First-principles data

Crystal  Symmetry  Case  experiment  Method  Remark  Average volume per atom [Å³ per atom]
TiPt$_2$Se$_6$  P-3m1  -  -  rVV10  -  22.4
TiRuAl$_2$  F-43m  -  -  PET-OMat-S (machine-learned potential)  -  14.6
Co2NiGe2  R3m  -0.8% uniaxial strain along [11-20]  -  DFT-HSE06  -  11.6
Ba$_3$MoS$_6$  C2/m  -  -  DFT-PBEsol  -  26.8
MgTiCuZn  F-43m  -  -  PET-MAD-S 1.6 (machine-learned potential)  -  15.0
RhSn2  Fm-3m  -  RhSn2 (I4/mcm): volume 19.37 Å³/atom (diffraction)  PET-MAD-S 1.6 (machine-learned potential)  -  21.1
ordered Mg$_{0.5}$Zn$_{1.5}$LaAl$_2$  P-4m2  -  -  DFT (LDA)  -  19.7
Nb$_2$V$_2$CN$_3$  P2/m  -  -  DFT-r2SCAN  -  9.8
Zr$_3$S$_3$Se$_2$Te  Cm  +0.75% (001) biaxial strain  -  r²SCAN+D3(BJ)-ATM  -  26.0
MgCu$_2$SiS$_4$  Pmn2$_1$  -2.4% (010) biaxial strain  unstrained MgCu2SiS4 (Pmn21): volume 18.83 Å³/atom (293 K, diffraction)  SevenNet-l3i5 (machine-learned potential)  -  18.6
Mg$_2$ZnPb$_3$Se$_3$Te$_3$  P31m  -  -  HISS  -  30.8
WZr$_4$TiN$_6$  P4mm  -  -  DFT-PBEsol  -  11.1
ordered MgSiP$_{0.5}$Sb$_{1.5}$  C2  -  -  r²SCAN+rVV10  -  27.3
Ni2AuCu  C2/m  -  -  DFT-r2SCAN  doubtful  12.5
potassium hydride (KH)  P6$_3$/mmc  -  KH (Fm-3m): volume 23.15 Å³/atom (diffraction)  DFT-PBEsol  -  21.4
SrGaAlTe$_2$S$_2$  Pnc2  -  -  DFT-r2SCAN  -  29.1